We ran HSEsol on tetragonal CuGdOSe (space group P4/nmm) and found that its calculated band-gap energy is 2.4 eV.

When tetragonal AlNi4Rh2Ge5 (space group I4/mmm) is calculated with r2SCAN+rVV10, the calculated band-gap energy is 0.0 eV.

When rhombohedral ZrAlCN (space group R3m) is calculated with DFT-HSE06, the calculated band-gap energy is 0.5 eV.

When monoclinic ordered Ge0.125Si0.875 (space group Cm) ((001) biaxial strain, ε∥ = -2.4%, ε⊥ = 0) is calculated with evGW0@r2SCAN, the calculated band-gap energy is 0.9 eV.

When monoclinic InScSe2 (space group Cm) is calculated with DFT-HSE06 (remark: doubtful), the calculated band-gap energy is 0.7 eV.

We ran DFT (LDA) on orthorhombic digallium pentatelluride (space group Cmc2_1) and found that its calculated band-gap energy is 0.7 eV. When Ga2Te5 (I4/m) is measured, the smallest direct gap is 1.36 eV (film, optical absorption corrected for scattering).

We ran TASK on rhombohedral Te2As2S (space group R-3m) (at 2 GPa) and found that its calculated band-gap energy is 0.7 eV.

When trigonal Nb3ZrC2N2 (space group P3m1) (in the unit cell of TaNb3C2N2) is calculated with vdW-DF-cx, the calculated band-gap energy is 0.0 eV.

When TiRuRhGe (space group F-43m) is calculated with HSE12, the calculated band-gap energy is 0.0 eV.

When rhombohedral MgSiSe3 (space group R-3) is calculated with DFT-HSE06, the calculated band-gap energy is 1.5 eV.

When monoclinic Sr6AsN (space group C2/m) (-3% uniaxial deformation along [100]) is calculated with HISS, the calculated band-gap energy is 0.0 eV.

We ran evGW0@r2SCAN on hexagonal gold(I) cyanide (space group P6mm) and found that its calculated band-gap energy is 2.0 eV.

We ran DFT-r2SCAN on monoclinic Al3GaN3As (space group Pm) (+1.6% uniaxial deformation along [100]) and found that its calculated band-gap energy is 0.0 eV.

We ran DFT-HSE06 on Mg2SnSiN4 (space group I-42m) (at 4 GPa) and found that its calculated band-gap energy is 2.8 eV.

We ran DFT-r2SCAN on hexagonal HfSiC2 (space group P6_3mc) (at 5 GPa) and found that its calculated band-gap energy is 1.4 eV.

When Rb4Au4Se2TeS (space group Imm2) (at 2 GPa) is calculated with DFT-HSE06, the calculated band-gap energy is 2.6 eV.